Simulation summary

InN2Sc [P1], titanium dopant on a scandium site (TiSc) (site 3 of 3), substituted fraction x = 1/6 by r2SCAN => computed widest band gap in the vicinity of the Fermi level 2.069 eV, computed gap between the highest occupied and lowest unoccupied levels 0.000 eV
InO3Y [P63cm], phosphorus dopant on an oxygen site (PO) (site 3 of 4), substituted fraction x = 1/18 by r2SCAN => computed widest band gap in the vicinity of the Fermi level 0.571 eV, computed gap between the highest occupied and lowest unoccupied levels 0.571 eV [experiment: undoped InO3Y (P63cm): band gap 3.8 eV (powder, diffuse reflectance edge)]
Al3N4Sc [Amm2], arsenic dopant on a nitrogen site (AsN) (next to 4 Al), substituted fraction x = 1/32 by HSE06 => computed widest band gap in the vicinity of the Fermi level 3.059 eV, computed gap between the highest occupied and lowest unoccupied levels 3.059 eV
Al5As3GaP3 [Pm], neutral antisite phosphorus on the arsenic sublattice (PAs) (site 2 of 3), 24-atom supercell by HSE06 => computed widest band gap in the vicinity of the Fermi level 2.142 eV, computed gap between the highest occupied and lowest unoccupied levels 2.142 eV
Ba2H3I [P-3m1], strontium dopant on a barium site (SrBa), 5.56% Sr-doped by HSE06 => computed widest band gap in the vicinity of the Fermi level 3.161 eV, computed gap between the highest occupied and lowest unoccupied levels 3.161 eV
chalcopyrite CuInSe2 [I-42d] by revPBE0 => computed widest band gap in the vicinity of the Fermi level 1.398 eV, computed gap between the highest occupied and lowest unoccupied levels 1.398 eV [experiment: band gap 1.0 eV (chalcopyrite, 298 K)]
HgMg3Te8Zn4 [P3m1] by PBEsol => computed widest band gap in the vicinity of the Fermi level 0.599 eV, computed gap between the highest occupied and lowest unoccupied levels 0.599 eV
Cs3RhF6 [R-3], Rb substituting for Cs (site 1 of 2), 1 in 9 by M05-2X => computed widest band gap in the vicinity of the Fermi level 9.045 eV, computed gap between the highest occupied and lowest unoccupied levels 9.045 eV
Cu2O2Sr [I41/amd], zinc dopant on a copper site (ZnCu), substituted fraction x = 1/12 by HSE06 => computed widest band gap in the vicinity of the Fermi level 2.271 eV, computed gap between the highest occupied and lowest unoccupied levels 0.000 eV [experiment: Cu2O2Sr (I41/amd): optical gap 3.34 eV (at an unstated temperature, by spectroscopic ellipsometry, on a polycrystal)]
SrVSi2O7 [Cmcm], P substituting for O (site 4 of 4), 1 in 28 by WC => computed widest band gap in the vicinity of the Fermi level 0.659 eV, computed gap between the highest occupied and lowest unoccupied levels 0.077 eV
Hg3Te5Zn2 [C2], gallium dopant on a mercury site (GaHg) (site 2 of 2), substituted fraction x = 1/9 by r2SCAN => computed widest band gap in the vicinity of the Fermi level 0.295 eV, computed gap between the highest occupied and lowest unoccupied levels 0.000 eV
HSSc [P-6m2], yttrium dopant on a scandium site (YSc), substituted fraction x = 1/8 by rSCAN => computed widest band gap in the vicinity of the Fermi level 1.331 eV, computed gap between the highest occupied and lowest unoccupied levels 1.331 eV
Ag2CO3 [P21/m], As substituting for C, 16.7% As by HSE06 => computed widest band gap in the vicinity of the Fermi level 1.130 eV, computed gap between the highest occupied and lowest unoccupied levels 0.000 eV [experiment: undoped Ag2CO3 (monoclinic, P21/m): band gap 2.36 eV (powder, UV-vis diffuse reflectance)]
Li4N2Zn [R-3m], neutral nitrogen vacancy (VN), 28-atom supercell by PBEsol+D3(BJ) => computed widest band gap in the vicinity of the Fermi level 0.553 eV, computed gap between the highest occupied and lowest unoccupied levels 0.000 eV
Au2BrI [Cmme], zinc dopant on a gold site (ZnAu) (6-fold site), substituted fraction x = 1/16 by LDA => computed widest band gap in the vicinity of the Fermi level 0.673 eV, computed gap between the highest occupied and lowest unoccupied levels 0.000 eV
Mg3Ga2SnO8 [Cm], Al substituting for Mg (site 1 of 3), 1 in 6 by PBEsol => computed widest band gap in the vicinity of the Fermi level 2.102 eV, computed gap between the highest occupied and lowest unoccupied levels 0.000 eV
Mo3S4Se4W [P-6m2], neutral antisite sulfur on the selenium sublattice (SSe) (next to 3 Mo), 36-atom supercell by DD-PBE0 => computed widest band gap in the vicinity of the Fermi level 1.055 eV, computed gap between the highest occupied and lowest unoccupied levels 1.055 eV
Ge5SeSn3Te7 [P1] by evGW0@r2SCAN (remark: doubtful) => computed widest band gap in the vicinity of the Fermi level 0.231 eV, computed gap between the highest occupied and lowest unoccupied levels 0.231 eV
In2N4ScY [P2/m], neutral antisite yttrium on the scandium sublattice (YSc), 32-atom supercell by HSEsol => computed widest band gap in the vicinity of the Fermi level 2.898 eV, computed gap between the highest occupied and lowest unoccupied levels 2.898 eV
Bi2K4Zn [C2221], tellurium dopant on a bismuth site (TeBi), substituted fraction x = 1/8 by PBEsol => computed widest band gap in the vicinity of the Fermi level 0.340 eV, computed gap between the highest occupied and lowest unoccupied levels 0.000 eV
AuBiCs2 [Cmcm], neutral cesium interstitial (Cs_i), 32-atom supercell by r2SCAN+D3(BJ)-ATM => computed widest band gap in the vicinity of the Fermi level 0.890 eV, computed gap between the highest occupied and lowest unoccupied levels 0.000 eV
Cd4Zn3S7 [Imm2], Sb substituting for S (site 4 of 7), 1 in 14 by r2SCAN => computed widest band gap in the vicinity of the Fermi level 0.950 eV, computed gap between the highest occupied and lowest unoccupied levels 0.000 eV
ε-InSe [P-6m2], yttrium dopant on an indium site (YIn) (site 1 of 2), 6.25% Y-doped by r2SCAN0 => computed widest band gap in the vicinity of the Fermi level 1.784 eV, computed gap between the highest occupied and lowest unoccupied levels 1.784 eV [experiment: undoped InSe (P-6m2): band gap 1.31 eV (4 K, near-band-edge photoluminescence peak)]
In3AlSb4 [Pm] by GW (G₀W₀@r2SCAN) => computed widest band gap in the vicinity of the Fermi level 0.615 eV, computed gap between the highest occupied and lowest unoccupied levels 0.615 eV